With r²SCAN, we obtain for hexagonal ScAu2 (No. 191) (at 3 GPa) (remark: doubtful) a lattice constant c of 3.004 Å.

In experiments on unstrained GaP (zincblende, F-43m), the density is 4.13 g/cm³ (300 K). With GGA-PBEsol, we obtain for rhombohedral gallium monophosphide (No. 166) (-1% biaxial strain in the (11-20) plane) a lattice constant c of 18.88 Å, a density of 4.203 g/cm³, a mean distance to the nearest neighbour of 2.273 Å, a shortest distance from Ga to its first shell of neighbours of 2.352 Å, a longest distance from Ga to its first shell of neighbours of 2.427 Å and a strain normal to the (11-20) plane of 0.527 %.

In the lab, unstrained KBe2BO3F2 (R32) shows a = 4.427, c = 18.744 Å (diffraction) and a density of 2.41 g/cm³ (single crystal). Calculations on rhombohedral KBe2BO3F2 (No. 155) (-1.6% uniaxial strain along [11-20]) with GGA-PBEsol yield a lattice constant c of 18.94 Å, a density of 2.408 g/cm³, a mean distance to the nearest neighbour of 1.594 Å, a shortest distance from B to its first shell of neighbours of 1.369 Å, a longest distance from B to its first shell of neighbours of 1.372 Å and a mean transverse strain of 0.587 %.

Calculations on tetragonal ordered Hf0.2Ti0.8N (No. 87) (-4.5% biaxial strain in the (100) plane) with r²SCAN yield a lattice constant c of 4.115 Å, a density of 7.794 g/cm³, a mean distance to the nearest neighbour of 2.048 Å, a shortest distance from N to its first shell of neighbours of 2.033 Å, a longest distance from N to its first shell of neighbours of 2.234 Å and a strain normal to the (100) plane of 2.842 %.

Calculations on CuSn3O4 (P4mm) (+4.5% biaxial strain in the (100) plane) with rev-vdW-DF2 yield a lattice constant c of 9.472 Å, a density of 5.664 g/cm³, a mean distance to the nearest neighbour of 2.125 Å, a shortest distance from Cu to its first shell of neighbours of 1.906 Å, a longest distance from Cu to its first shell of neighbours of 2.029 Å and a strain normal to the (100) plane of -3.072 %.

In experiments on unstrained Cu2ZnSnSe4 (stannite, I-42m), a = 5.681, c = 11.34 Å (300 K) and the density is 5.67 g/cm³ (298 K). With GGA-PBEsol, we obtain for stannite copper zinc tin selenide (+0.75% biaxial strain in the (100) plane) a lattice constant c of 11.41 Å, a density of 5.701 g/cm³, a mean distance to the nearest neighbour of 2.424 Å, a shortest distance from Sn to its first shell of neighbours of 2.595 Å, a longest distance from Sn to its first shell of neighbours of 2.595 Å and a strain normal to the (100) plane of -0.977 %.

With GGA-PBE, we obtain for rhombohedral ordered KCl0.5Br0.5 (No. 166) (-1.5% uniaxial strain along [11-20]) a lattice constant c of 22.75 Å, a density of 2.334 g/cm³, a mean distance to the nearest neighbour of 3.223 Å, a shortest distance from Br to its first shell of neighbours of 3.302 Å, a longest distance from Br to its first shell of neighbours of 3.313 Å and a mean transverse strain of 0.460 %.

Calculations on rhombohedral ordered CaSe0.5Te0.5 (No. 166) (-1% biaxial strain in the (10-10) plane) with GGA-PBE yield a lattice constant c of 21.27 Å, a density of 4.084 g/cm³, a mean distance to the nearest neighbour of 3.039 Å, a shortest distance from Ca to its first shell of neighbours of 3.004 Å, a longest distance from Ca to its first shell of neighbours of 3.154 Å and a strain normal to the (10-10) plane of 0.693 %.